Calculated properties

VAu7 (Fm-3m) | r²SCAN | DOS within ~0.2 eV of E_F 0.494 states/eV per atom | spin polarisation near the Fermi level 26.88 % | largest single-site spin moment (m_max) 2.837 μ_B
orthorhombic TiRu5 (Cmmm, #65) | r2SCAN+SOC | DOS within ~0.2 eV of E_F 0.988 states/eV per atom
La2Ag4ZnIn3 (Amm2) | r²SCAN | atomic volume 23.7 Å³/atom
triclinic RbAuSe2O8 (P-1, #2) | GGA-PBEsol | lowest zone-center optical phonon frequency (negative if imaginary) 34.55 1/cm | average electronic part of the relative permittivity 3.324 | directionally averaged long-wavelength refractive index 1.823
CdMn2SnO6 (R3) | OFR2 (remark: doubtful: it includes the strain energy of another functional's geometry) | enthalpy of formation -1.64 eV/atom
cubic ordered Al0.25Ga0.75Te (Pm-3m, #221) | GGA-PBEsol | calculated VBM–CBM gap 0.00 eV
tetragonal Li2TlAsO4 (I-42m, #121) | r2SCAN+rVV10 | average electron effective mass 0.75 m0
tetragonal Mg2CuAlSe4 (I-42m, #121) | GGA-PBEsol | lowest zone-center optical phonon frequency (negative if imaginary) 61.99 1/cm | average electronic part of the relative permittivity 6.315 | directionally averaged long-wavelength refractive index 2.513
rhombohedral Pb4ZnS3Se2 (R3m, #160) | MACE-MPA-0 (machine-learned potential) | lowest zone-center optical phonon frequency (negative if imaginary) -42.92 1/cm
cubic RuRhP (F-43m, #216) | GGA-PBEsol | second-order elastic constant C44 43.75 GPa | intraband plasma frequency ω_p (isotropic average) 7.425 eV | direction-averaged ρλ 5.556 10⁻¹⁶ Ω m² | Poisson's ratio (Voigt–Reuss–Hill average) 0.361 | longitudinal wave speed c_L in a polycrystal 6.252 km s⁻¹ | aggregate shear-wave velocity V_S 2.913 km s⁻¹
Ag, (111)-plane biaxial strain: +3% | r²SCAN | phonon-limited basal-plane resistivity at 300 K 2.124 μΩ cm | c-axis electron-phonon resistivity at 300 K 1.935 μΩ cm | e-ph coupling constant 0.162 | electron mean free path (EMFP) at 300 K 43.62 nm; vs expt.: unstrained Ag (Fm-3m): resistivity 1.59 μΩ cm (bulk), resistivity 1.6 μΩ cm (bulk), electron–phonon coupling constant 0.11 (tunnelling)
tetragonal ordered FeSi0.5Ge0.5 (P4/mmm, #123) | PET-OMat-S (machine-learned potential) | bulk elastic modulus 211 GPa
alpha-GeTe (R3m), +1% biaxial strain in the (0001) plane | r²SCAN | ε_⊥ (normal to the (0001) plane) -1.083 %
tetragonal RuIr2CuAl4 (P4mm, #99) | PET-OMat-S (machine-learned potential) | atomic volume 13.5 Å³/atom
CuPd2Al4 (Cmmm) | HSE06 (remark: doubtful: it includes the strain energy of another functional's geometry) | enthalpy of formation -0.68 eV/atom
rhombohedral MgCN2 (R-3m, #166), applied [11-20]–[1-100] shear of +0.75% | PBE0 | calculated smallest direct gap 6.604 eV | ΔE vs. the undeformed cell 0.101 meV/atom | τ 0.396 GPa
cubic Rb3NbSe4 (I-43m, #217) | GGA-PBEsol | enthalpy of formation -1.05 eV/atom
cubic TiCo7 (Fm-3m, #225), lattice parameters set to TiRh7 values | PBEsol+DMFT | calculated VBM–CBM gap 0.00 eV
cubic VW (Pm-3m, #221) | BEEF-vdW | atomic volume 14.7 Å³/atom
TaCoNi (Imma) | LDA (remark: doubtful: it includes the strain energy of another functional's geometry) | enthalpy of formation -0.29 eV/atom
ScAgTe2 (P-3m1) | r²SCAN | bulk elastic modulus 56 GPa
monoclinic Ga4NP2As (Cm, #8), ε_biax = +2.4% in the (001) plane, all other strains zero | r²SCAN | average nearest-neighbour interatomic distance 2.204 Å | d_min(P–first shell) 2.322 Å | maximum first-shell P–neighbour separation r_max 2.428 Å
As2Se3 (P-3m1), at 4 GPa | PBEsol+D3 | atomic volume 21.6 Å³/atom; vs expt.: As2Se3 (P21/c) at ambient pressure: volume 25.93 Å³/atom (diffraction)
trigonal GeSi5C6 (P31m, #157) | r²SCAN | atomic volume 10.6 Å³/atom